First-principles data

We ran LAK on Mg4RhAg [P4/mmm] and found that its enthalpy of formation is -0.26 eV atom⁻¹. As measured, GaAl2N3 (alloy, P63mc) has a band gap of 4.87 eV (film, optical transmittance and reflectance). When GaAl2N3 [Imm2] (+2% biaxial strain in the (001) plane, other dimensions held) is calculated with HSE06, the calculated band-gap energy is 4.30 eV. When Co5 W1 [P6̄2m] is calculated with EAM (force field) (remark: without LO-TO splitting), the highest optical phonon frequency at Γ is 308 cm^-1. We ran BLYP on Mg1 Pt2 Sr1 Ti1 [I4̄m2] and found that its enthalpy of formation is -0.98 eV atom⁻¹. We ran GFN1-xTB (tight binding) on As2 B4 N1 P1 [P4̄m2] (remark: without LO-TO splitting) and found that its highest optical phonon frequency at Γ is 832 cm^-1. When Ba2 Lu1 O6 P1 [Fm3̄m] (on the lattice of Ba2LuSbO6) is calculated with r2SCAN, the avg. NN distance rNN is 2.107 Å and the average distance from the P site to its 6 nearest neighbors is 1.823 Å. When Ni2 Si2 Ti1 [I4/mmm] is calculated with r2SCAN, the enthalpy of formation is -0.65 eV atom⁻¹. When unstrained MnPd (P4/mmm) is measured, the volume is 14.84 Å³/atom (diffraction). We ran PET-OMat-S (machine-learned potential) on L10 MnPd [P4/mmm] (-2.25% uniaxial strain along [110]) (remark: doubtful: it relaxed to a cell whose proportions differ from the given one's by over 8%) and found that its volume is 15.2 Å³ per atom. When Cu2 O3 Sr1 [Pmmn] (-1% uniaxial strain along [001]) is calculated with BEEF-vdW, the average DOS within approximately ±0.4 eV of the Fermi level is 0.328 states/eV per atom, the E(ε) − E(0) is 0.528 meV per atom and the axial stress under uniaxial loading (tensile positive) is -0.917 GPa. When Ge5 Si1 [I4̄m2] is calculated with PBEsol, the calculated direct gap Eg,dir is 0.438 eV. We ran PET-OMat-S (machine-learned potential) on Co1 La1 Ni1 P2 [I4̄m2] (+2% biaxial strain in the (001) plane) (remark: without LO-TO splitting) and found that its highest optical phonon frequency at Γ is 322 cm^-1. When Bi1 Cs1 N1 [C2/m] is calculated with PBEsol, the θD from elastic constants is 102.9 K.